Computed values

## cubic GaN
DFT-PBE results
theoretical band gap: 1.57 eV
experimental value: band gap = 3.23 eV (zincblende, 298 K)

## Si3Ge3N8 (space group R3)
DFT-PBE results
theoretical band gap: 2.84 eV

## AuGaPAs (space group Pmm2)
DFT-r2SCAN results
theoretical band gap: 0.00 eV

## SnGe3 (space group P-4m2)
LAK results
theoretical band gap: 0.00 eV

## Sc2Ge2Se5 (space group P-3m1)
rVV10 results
theoretical band gap: 0.80 eV

## Ga2AlAs3 (space group Imm2), +0.8% uniaxial strain along [010]
HSE06@PBE results
theoretical band gap: 1.56 eV

## Ca4PBiO (space group I4mm)
HSE06@PBE results
theoretical band gap: 1.94 eV

## MgSb2TiS6 (space group R3)
DFT-HSE06 results
theoretical band gap: 1.34 eV

## BVO4 (space group Cmmm)
rev-vdW-DF2 results
theoretical band gap: 0.17 eV

## In3AlP3As (space group Aem2)
HSE06@PBE results
theoretical band gap: 1.62 eV

## LiY3Pd2Mg2 (space group R-3m)
DFT-PBE results
theoretical band gap: 0.00 eV

## ScPb2SbO6 (space group P4/mmm), P4/mmm order with 33% unlike pairs
PBE0 results
theoretical band gap: 3.48 eV

## SnPbSe2 (space group R-3m), -1.2% biaxial strain in the (10-10) plane
HSEsol results
remark: doubtful: the step to a band edge, which was taken from another method's bands, may not hold here
theoretical band gap: 0.00 eV

## Zr2In3Al3 (space group P-4m2)
DFT-r2SCAN results
theoretical band gap: 0.00 eV

## zinc-blende Si0.5Ge0.5
r2SCAN+SOC results
theoretical band gap: 0.69 eV
experimental value: Si0.5Ge0.5 (alloy, amorphous): optical gap = 1.43 eV (film, hydrogenated a-Si,Ge:H, about 50 at.% Ge, magnetron sputtered, Tauc plot)

## In2AlSb3 (space group I-4m2)
DFT (LDA) results
theoretical band gap: 0.30 eV

## BaZnPF (space group P4/nmm)
HSE03 results
theoretical band gap: 1.06 eV

## TiNbCo4 (space group F-43m), +0.75% biaxial strain in the (001) plane
DFT-PBE results
theoretical band gap: 0.00 eV

## ice VIII (H2O) (space group I41/amd), +1% biaxial strain in the (001) plane
DFT (LDA) results
theoretical band gap: 5.05 eV
experimental value: unstrained H2O (ice, P63/mmc): optical gap = 7.4 eV (ultraviolet absorption edge)

## AlGaNP (space group Pm), +0.75% shear strain between [001] and [100]
DFT-r2SCAN results
theoretical band gap: 0.00 eV

## SnSi3 (space group R3m), on the lattice of GeSi3
LAK results
theoretical band gap: 0.26 eV

## HfNBr, isolated sheet
DFT-HSE06 results
theoretical band gap: 3.19 eV

## SnSSe (space group C2), I212121 order
DFT-PBEsol results
theoretical band gap: 1.36 eV
experimental value: SnSSe (alloy, P-3m1): band gap = 1.59 eV (nanostructure, diffuse reflectance)

## Cu2PbO2 (space group C2/c), +3.38% shear strain between [001] and [010]
PBEsol+D3(BJ) results
theoretical band gap: 0.58 eV
experimental value: unstrained Cu2PbO2 (C2/c): band gap = 1.7 eV (powder, optical measurement)

## AuCl, isolated sheet, on the lattice of AuBr
PBE0@PBE results
theoretical band gap: 4.06 eV

## AgSn2 (space group P6/mmm)
DFT-r2SCAN results
theoretical band gap: 0.00 eV

## WNbSi4 (space group Cmmm)
DFT-PBEsol results
theoretical band gap: 0.00 eV

## HfOTe (space group P-6m2), on the lattice of PtOTe
DFT (LDA) results
theoretical band gap: 0.00 eV

## TaNbO5 (space group Pmm2), +2.4% shear strain between [100] and [010]
HSE06@PBE results
theoretical band gap: 3.88 eV

## MgScGaO4 (space group R3m), +1% uniaxial strain along [0001], other dimensions held
DFT-PBEsol results
theoretical band gap: 3.17 eV

## PbIrPAs (space group P3m1), -2% biaxial strain in the (0001) plane
DFT-PBEsol results
theoretical band gap: 0.00 eV

## LaY (space group P-6m2), +1.2% biaxial strain in the (0001) plane
DFT-PBEsol results
theoretical band gap: 0.00 eV
experimental value: unstrained LaY (phase not stated): band gap = 0 eV (a metal, no gap)